monoclinic Sn$_{2}$GeSi$_{5}$ [Cm] (uniaxial [001] strain of +2.4%) was studied in GFN1-xTB (tight binding), where its volume equals 24.5 Å³/atom.
Within PET-OMat-S (machine-learned potential), SnGe3Se4 [Cm] is found to have a volume of 25.1 Å³/atom.
BAlNP [R3m] (-1% biaxial strain in the (0001) plane) was studied in PBEsol, where its volume equals 11.2 Å³/atom.
Within PBE, tetragonal lead(II) zirconate (PbZrO$_{3}$) [P4mm] ((100) in-plane biaxial strain of -0.75%) is found to have a volume of 14.8 Å³/atom. In the lab, unstrained PbZrO3 (Pbam) shows a volume of 14.27 Å³/atom (100 K, diffraction).
Within rev-vdW-DF2, 2H-molybdenum(IV) telluride [P6$_{3}$/mmc] ((0001) in-plane biaxial strain of +2%) is found to have a volume of 26.1 Å³/atom. When unstrained MoTe2 (P63/mmc) is measured, the volume is 24.96 Å³/atom (diffraction).
tetragonal rutile vanadium(IV) oxide was studied in r²SCAN+D3(BJ)-ATM, where its volume equals 9.7 Å³/atom. When VO2 (P42/mnm) is measured, the volume is 9.77 Å³/atom (diffraction).
orthorhombic Ge$_{5}$Sn [Imm2] was studied in PBE, where its volume equals 25.8 Å³/atom.
monoclinic CuZnO$_{2}$ [Cm] (pressure: 12 GPa) was studied in PBEsol, where its volume equals 10.7 Å³/atom.
Within PBEsol, orthorhombic In$_{2}$BSb$_{3}$ [Imm2] is found to have a volume of 28.0 Å³/atom.
SnO [Cmc21] was studied in rev-vdW-DF2, where its volume equals 18.0 Å³/atom. Experiment gives it a volume of 19.88 Å³/atom (diffraction).
Within Tersoff (force field), wurtzite zinc monoxide [P6$_{3}$mc] (uniaxial [11-20] strain of +1.5%) is found to have a volume of 11.8 Å³/atom. In experiments on unstrained ZnO (P63mc), the volume is 11.90 Å³/atom (298 K, diffraction).
anti-CdCl2-type dicesium oxide ((0001) in-plane biaxial strain of +1.2%) was studied in r²SCAN+D3(BJ), where its volume equals 33.0 Å³/atom. Experimentally, unstrained Cs2O (R-3m) has a volume of 33.10 Å³/atom (diffraction).
Within SevenNet-0 (machine-learned potential), SnSiGe2 [Pm] (-0.75% biaxial strain in the (100) plane) is found to have a volume of 25.3 Å³/atom.
PbGe [F-43m] was studied in rSCAN, where its volume equals 31.9 Å³/atom.
Within PET-OMAD-S (machine-learned potential), orthorhombic ZrMoO$_{6}$ [Pmm2] is found to have a volume of 15.5 Å³/atom.
orthorhombic Ge$_{3}$Si [Pmn2$_{1}$] was studied in MACE-MPA-0 (machine-learned potential), where its volume equals 22.6 Å³/atom.
monoclinic Pt$_{3}$Ni$_{5}$Ge$_{3}$Si$_{5}$ [Pm] ((001) in-plane biaxial strain of +1.5%) was studied in SevenNet-l3i5 (machine-learned potential), where its volume equals 14.0 Å³/atom.
δ-GaSe [P63mc] (-0.5% uniaxial strain along [11-20]) was studied in MACE-MPA-0+D3(BJ) (machine-learned potential), where its volume equals 24.6 Å³/atom. Measurements on unstrained GaSe (P63mc) find a volume of 24.41 Å³/atom (diffraction).
Within PBE+D2, trigonal TiSiC$_{2}$ [P3m1] ((0001) in-plane biaxial strain of +0.75%) is found to have a volume of 11.8 Å³/atom.
cubic PtZn$_{2}$ [Fm-3m] was studied in PBE, where its volume equals 17.8 Å³/atom.
Within PET-OMat-S (machine-learned potential), orthorhombic TiHf$_{2}$TaO$_{8}$ [Pmmm] is found to have a volume of 12.1 Å³/atom.
ZnSn3O4 [Pmm2] was studied in PBE+D3, where its volume equals 18.1 Å³/atom.
Within vdW-DF-cx, rhombohedral Li$_{2}$TiWO$_{6}$ [R3] is found to have a volume of 10.1 Å³/atom.
trigonal Cd$_{5}$PbSe$_{6}$ [P-3m1] was studied in PBEsol, where its volume equals 23.1 Å³/atom.